Simulation summary

La2NiCrO6 (space group P21/c); r²SCAN+U; max. atomic moment: 1.75 μB; saturation magnetization: 0.40 T; FM stabilisation energy against the most favourable competing order: 3 meV per magnetic atom
Na3Fe4O8 (space group R-3m); r2SCAN meta-GGA; max. atomic moment: 3.90 μB; saturation magnetization: 0.07 T; modulus of the electron spin polarization P(E_F): 100 %
Ba2TiVO6 (space group P4/mmm); r2SCAN meta-GGA; max. atomic moment: 0.80 μB; saturation magnetization: 0.09 T; modulus of the electron spin polarization P(E_F): 100 %; FM stabilisation energy against the most favourable competing order: 10 meV per magnetic atom
AgBaGdTe3 (space group Cmcm); DFT (PBE); max. atomic moment: 6.90 μB; saturation magnetization: 0.00 T; FM stabilisation energy against the most favourable competing order: -4 meV per magnetic atom
Ba2EuI6 (space group R-3); DFT (PBE); max. atomic moment: 6.91 μB; saturation magnetization: 0.16 T; FM stabilisation energy against the most favourable competing order: 0.0 meV per magnetic atom
Y2AlCrO6 (space group P21/c); r²SCAN+U (remark: the magnetic order is undecided); max. atomic moment: 2.40 μB; saturation magnetization: 0.00 T; FM stabilisation energy against the most favourable competing order: 0.0 meV per magnetic atom
LiMn2ReO6 (space group R3); PBE+U; max. atomic moment: 4.11 μB; saturation magnetization: 0.00 T; FM stabilisation energy against the most favourable competing order: -35 meV per magnetic atom
VMoO5 (space group P4/n); r²SCAN+U+rVV10; max. atomic moment: 0.38 μB; saturation magnetization: 0.00 T; FM stabilisation energy against the most favourable competing order: -21 meV per magnetic atom [expt.: ordered moment 0.41 μB (for V, 2 K, neutron powder diffraction)]
CrV3AsSe3 (space group Pm); r2SCAN meta-GGA; max. atomic moment: 2.95 μB; saturation magnetization: 0.00 T; FM stabilisation energy against the most favourable competing order: -150 meV per magnetic atom
Eu2MgSiO6 (space group Fm-3m); DFT (PBE); max. atomic moment: 6.25 μB; saturation magnetization: 1.30 T; modulus of the electron spin polarization P(E_F): 100 %; FM stabilisation energy against the most favourable competing order: 18 meV per magnetic atom
ThFeCo3B (space group P6/mmm); r2SCAN meta-GGA; max. atomic moment: 2.86 μB; saturation magnetization: 0.63 T; modulus of the electron spin polarization P(E_F): 33 %; FM stabilisation energy against the most favourable competing order: 22 meV per magnetic atom
NbCo2Pt (space group I-4m2); r²SCAN+rVV10; max. atomic moment: 1.64 μB; saturation magnetization: 0.48 T; modulus of the electron spin polarization P(E_F): 29 %; FM stabilisation energy against the most favourable competing order: 34 meV per magnetic atom
Ca2AgCdO4 (space group C2/m); PBE0; max. atomic moment: 0.46 μB; saturation magnetization: 0.00 T; FM stabilisation energy against the most favourable competing order: -3 meV per magnetic atom
KBaFe2O6 (space group P4/mmm); r2SCAN meta-GGA; max. atomic moment: 2.97 μB; saturation magnetization: 0.79 T; modulus of the electron spin polarization P(E_F): 44 %; FM stabilisation energy against the most favourable competing order: 66.9 meV per magnetic atom
La2MnNbO6 (space group P21/c); r²SCAN+U; max. atomic moment: 4.18 μB; saturation magnetization: 0.35 T; FM stabilisation energy against the most favourable competing order: 16 meV per magnetic atom
BaGd2P2 (space group I4/mmm); r2SCAN meta-GGA; max. atomic moment: 7.10 μB; saturation magnetization: 0.00 T; modulus of the electron spin polarization P(E_F): 0.0 %; FM stabilisation energy against the most favourable competing order: -7 meV per magnetic atom
SrCo3O6 (space group Cm); r²SCAN+U; max. atomic moment: 1.03 μB; saturation magnetization: 0.00 T; FM stabilisation energy against the most favourable competing order: -6 meV per magnetic atom
Mn3NiC (space group Pm-3m); r2SCAN meta-GGA; max. atomic moment: 2.93 μB; saturation magnetization: 0.00 T; modulus of the electron spin polarization P(E_F): 0.0 %; FM stabilisation energy against the most favourable competing order: -28 meV per magnetic atom
FrFeSn2O6 (space group P-31m); r²SCAN+U; max. atomic moment: 4.03 μB; saturation magnetization: 0.00 T; FM stabilisation energy against the most favourable competing order: -2 meV per magnetic atom
LuCrB4 (space group Cmmm); r2SCAN meta-GGA; max. atomic moment: 1.55 μB; saturation magnetization: 0.00 T; modulus of the electron spin polarization P(E_F): 0.0 %; FM stabilisation energy against the most favourable competing order: -203 meV per magnetic atom
Ni5B (space group Cmcm); r2SCAN meta-GGA; max. atomic moment: 0.67 μB; saturation magnetization: 0.00 T; modulus of the electron spin polarization P(E_F): 0.0 %; FM stabilisation energy against the most favourable competing order: -8 meV per magnetic atom
Cs2TlMoF6 (space group Fm-3m); DFT (PBE); max. atomic moment: 1.69 μB; saturation magnetization: 0.16 T; FM stabilisation energy against the most favourable competing order: 0.0 meV per magnetic atom
EuBeF4 (space group Cmcm); DFT (PBE); max. atomic moment: 6.74 μB; saturation magnetization: 0.87 T; FM stabilisation energy against the most favourable competing order: 0.0 meV per magnetic atom
WFeB2 (space group Pnma); r2SCAN meta-GGA; max. atomic moment: 1.85 μB; saturation magnetization: 0.00 T; modulus of the electron spin polarization P(E_F): 0.0 %; FM stabilisation energy against the most favourable competing order: -22 meV per magnetic atom